Task: estimate the mBJ result for RbBe2BO3F2 (space group R32) (-2% uniaxial strain along [0001]).
Answer: directionally averaged hole effective mass (harmonic mean) 3.817 mₑ

Task: estimate the HSE result for Li2NiMn3O8 (space group R-3m) (+1% biaxial strain in the (0001) plane) (remark: not the ground state).
Answer: calculated bandgap energy 2.15 eV

Q: What does PET-OMat-S (machine-learned potential) give for ordered InP0.6As0.4 (space group R3m)?
A: The heat of formation is -0.23 eV/atom.

Q: What does PBE+D3 give for a nanosheet of bismuth(III) sulfide (ε = +6% along the shortest lattice translation, zero transverse strain) (remark: doubtful)?
A: The directionally averaged hole effective mass (harmonic mean) is 0.813 mₑ.

Task: estimate the GGA-PBE result for Zn6HgCdS8 (space group P3m1) (+2.25% shear deformation between [11-20] and [1-100]).
Answer: calculated smallest valence-to-conduction band gap at the same k-point 0.872 eV

Q: What does GGA-PBE give for FeInO3 (space group Pm-3m)?
A: The bulk elastic modulus is 166 GPa.

Q: What does r²SCAN give for WTaS2Se2 (space group P3m1) (under biaxial strain of -0.75% in the (0001) plane) (remark: doubtful: the average over energy may be far from the value at the Fermi level itself, and can even change the other way)?
A: The N(E) within ~0.2 eV of EF is 0.414 states/eV per atom.

Q: What does PET-OMAD-S+D3(BJ) (machine-learned potential) give for HgCdCl2Br2 (space group P21/m) (P21/m atomic arrangement with 0% mixed pairs)?
A: The heat of formation is -0.90 eV/atom.

Task: estimate the PET-OMAD-S (machine-learned potential) result for Cr3MoO12 (space group R-3).
Answer: volume per atom 10.9 A^3/atom

Q: What does GGA-PBEsol give for NaCuO (space group P4/mmm)?
A: The electron effective mass m* is 0.55 mₑ.

Q: What does r²SCAN give for a nanosheet of CeOS (remark: doubtful: the smearing may have much effect on the result)?
A: The E_vac − E_VBM is 6.35 eV.

Task: estimate the PET-OMAD-S+D3(BJ) (machine-learned potential) result for Sn3GeS2Se6 (space group P-3m1).
Answer: heat of formation -0.36 eV/atom

When PbHfO3 (Pbam) is measured, the volume is 14.10 Å³/atom (100 K, diffraction).
Task: estimate the GGA-PBE result for lead hafnate (space group I4/m).
Answer: volume per atom 17.6 A^3/atom

Task: estimate the PET-OMAD-S (machine-learned potential) result for SnPbTe2 (space group R-3m).
Answer: volume per atom 32.2 A^3/atom

Q: What does PBE+U give for VMnCa2O6 (space group I4/mmm)?
A: The largest atomic spin magnetic moment is 3.710 Bohr magnetons.

Q: What does revTPSS give for Ru3YSi2 (space group P6/mmm) (under biaxial strain of -1.5% in the (11-20) plane)?
A: The calculated bandgap energy is 0.00 eV.

When K2Se (Fm-3m) is measured, the volume is 37.69 Å³/atom (diffraction).
Q: What does r²SCAN give for antifluorite potassium selenide?
A: The volume per atom is 37.8 A^3/atom.

Task: estimate the SevenNet-0 (machine-learned potential) result for delafossite RhCuO2 (+3% (0001) biaxial strain, out-of-plane dimension fixed).
Answer: strain energy 19.78 meV atom⁻¹ and mean in-plane stress (negative in compression) 8.079 GPa

Task: estimate the r²SCAN result for Ti3SrBa2O9 (space group P4/mmm) (+0.5% uniaxial strain parallel to [001]).
Answer: strain energy 0.258 meV atom⁻¹ and applied uniaxial stress (σ > 0 for tension) 1.315 GPa

Task: estimate the LDA result for Li2N2S3O3 (space group C2) (+1% uniaxial strain parallel to [100]).
Answer: distance from Li to its farthest first-shell neighbor 2.243 Å and average lateral strain -0.226 %

Q: What does GGA-PBEsol give for NaScF4 (space group R-3m) (+2.4% axial strain along [0001] at fixed cross-section)?
A: The strain energy is 1.692 meV atom⁻¹ and the applied uniaxial stress (σ > 0 for tension) is 1.913 GPa.

Q: What does r²SCAN give for ordered Hf0.75Zr0.25O2 (space group P-42m) (-3% axial strain along [001] at fixed cross-section)?
A: The lowest optical phonon frequency at Γ (imaginary shown as negative) is 89.98 cm⁻¹, the average ε∞ is 4.878, the direction-averaged n(0) is 2.208 and the optical birefringence (extraordinary minus ordinary) is -0.112.

Q: What does HSE06@PBE give for Al2InYO6 (space group R32)?
A: The calculated bandgap energy is 3.78 eV.

Task: estimate the PW91 result for NiCoMn2Sb2 (space group R3m) (remark: doubtful: the average over energy may be far from the value at the Fermi level itself, and can even change the other way).
Answer: N(E) within ~0.2 eV of EF 0.435 states/eV per atom and degree of spin polarisation around EF 76.00 %

Task: estimate the PW91 result for ordered PbGe1.5Si1.5 (space group Cm).
Answer: volume per atom 26.7 A^3/atom

Q: What does r²SCAN give for In2ScYN4 (space group Cm)?
A: The volume per atom is 12.9 A^3/atom.

Q: What does LDA give for Ni3Ti3GeSi2 (space group P-62m) (12 GPa)?
A: The volume per atom is 12.1 A^3/atom.

Q: What does PET-OMAD-S (machine-learned potential) give for ZrPbSe3 (space group P63/mmc)?
A: The volume per atom is 26.0 A^3/atom.

Task: estimate the PET-OMat-S (machine-learned potential) result for CoFeB (space group Ima2).
Answer: volume per atom 8.9 A^3/atom

Q: What does PET-OMat-S (machine-learned potential) give for rutile (titanium dioxide) (under biaxial strain of +1.5% in the (001) plane)?
A: The lowest optical phonon frequency at Γ (imaginary shown as negative) is -142.4 cm⁻¹.

Q: What does GGA-PBE give for Sn4AuPdSb4 (space group C222) (+2.4% axial strain along [010] at fixed cross-section) (remark: doubtful)?
A: The N(E) within ~0.2 eV of EF is 0.524 states/eV per atom and the strain energy is 4.148 meV atom⁻¹.

Q: What does LDA give for 4H-germanium (remark: doubtful: the gap is so narrow that the bands may be crossed or inverted)?
A: The calculated smallest valence-to-conduction band gap at the same k-point is 0.105 eV.